{"formula": "cobalt nickel silicide (CoNiSi4)", "sg": "P4/mmm", "case": "(001) in-plane biaxial strain of +1.5%", "xc": "GGA-PBE", "unit cell dimension a [Å]": 3.878, "unit-cell edge length c [Å]": 5.288, "calculated density [g/cm^3]": 4.802, "average nearest-neighbor distance ⟨d_NN⟩ [Å]": 2.340, "minimum first-shell coordination distance d_min of Co [Å]": 2.337, "maximum first-shell bond length around cobalt [Å]": 2.337}
{"formula": "Fe5Co3Pt2 intermetallic", "sg": "P4/mmm", "xc": "PET-OMat-S (machine-learned potential)", "cell volume per atom [Å3/atom]": 12.5}
{"formula": "diamond-structure lead", "sg": "Fd-3m", "xc": "GGA-PBEsol", "density of states within about 0.2 eV of the Fermi energy [states/eV per atom]": 0.277, "mean Fermi speed [10⁵ m/s]": 8.233, "Voigt–Reuss–Hill shear modulus [GPa]": 8.87, "Young's modulus E in the Hill approximation [GPa]": 24.29, "elastic stiffness coefficient c11 [GPa]": 37.19, "elastic stiffness coefficient c12 [GPa]": 27.61, "observed": "Pb (Fm-3m): Young's modulus = 16 GPa (thin rod); Pb (fcc, Fm-3m): shear modulus = 5.5 GPa"}
{"formula": "lanthanum bismuth iron oxide (LaBi3Fe4O12)", "sg": "Pm", "xc": "PBE+U", "cell volume per atom [Å3/atom]": 12.4}
{"formula": "half-Heusler NiSiTi", "xc": "PW91", "conduction-band effective mass [m_0]": 0.90}
{"formula": "TlSe-type GaInSe2", "case": "(100) in-plane biaxial strain of -1.5%", "xc": "r²SCAN", "unit-cell edge length c [Å]": 6.236, "calculated density [g/cm^3]": 5.552, "average nearest-neighbor distance ⟨d_NN⟩ [Å]": 2.599, "minimum first-shell coordination distance d_min of Se [Å]": 2.426, "maximum first-shell bond length around selenium [Å]": 2.426, "ε_zz (z normal to the (100) plane) [%]": 1.201, "observed": "unstrained GaInSe2 (I4/mcm): a = 8.051, c = 6.317 Å (X-ray diffraction)"}
{"formula": "Nb2CN", "sg": "P4/mmm", "case": "+1% biaxial strain in the (001) plane, other dimensions held", "xc": "r²SCAN", "density of states within about 0.2 eV of the Fermi energy [states/eV per atom]": 0.437, "mean Fermi speed [10⁵ m/s]": 8.048, "mean in-plane stress (negative in compression) [GPa]": 7.367}
{"formula": "lead scandium zirconium oxide (PbSc2ZrO6)", "sg": "P4/mmm", "xc": "PBE0", "computed band gap [eV]": 2.53}
{"formula": "mercury zinc telluride (Hg2ZnTe3)", "sg": "C2", "xc": "revPBE", "conduction-band effective mass [m_0]": 0.24}
{"formula": "magnesium cadmium telluride (MgCdTe2)", "sg": "R3m", "xc": "GGA-PBEsol", "unit cell dimension a [Å]": 4.578, "unit-cell edge length c [Å]": 22.34, "calculated density [g/cm^3]": 4.814, "average nearest-neighbor distance ⟨d_NN⟩ [Å]": 2.794, "minimum distance from Cd to any other atom [Å]": 2.812}
{"formula": "lithium aluminum tin oxide (LiAlSn2O6)", "sg": "R3", "xc": "GGA-PBE", "conduction-band effective mass [m_0]": 0.31}
{"formula": "rock-salt SnS", "sg": "Fm-3m", "xc": "optB88-vdW", "polycrystalline longitudinal sound velocity [km s⁻¹]": 4.596, "transverse sound velocity v_t of the polycrystalline aggregate [km s⁻¹]": 2.654, "Debye temperature derived from elastic moduli [K]": 297.4, "observed": "SnS (Pnma): longitudinal speed of sound = 3715 m/s (ultrasonic pulse echo), transverse speed of sound = 1.701 km/s (ultrasonic pulse echo); SnS (orthorhombic, Pnma): Debye temperature = 270 K (80 K)"}
{"formula": "hafnium molybdenum silicide (HfMoSi2)", "sg": "Pmm2", "xc": "SCAN", "density of states within about 0.2 eV of the Fermi energy [states/eV per atom]": 0.414, "mean Fermi speed [10⁵ m/s]": 5.959}
{"formula": "yttrium manganese oxide (Y2MnO4)", "sg": "Cmce", "xc": "r²SCAN", "net magnetic moment μ [Bohr magnetons per atom]": 0.00}
{"formula": "Cl3I3Rb2Sn2", "sg": "Pmmm", "xc": "GGA-PBE", "cell volume per atom [Å3/atom]": 42.2}
{"formula": "Hf2TiNb4N7", "sg": "Imm2", "case": "+3.38% shear strain between [100] and [001]", "xc": "GGA-PBEsol", "density of states within about 0.4 eV of the Fermi energy [states/eV per atom]": 0.414, "E_strain [meV per atom]": 9.595, "shear stress [GPa]": 8.569}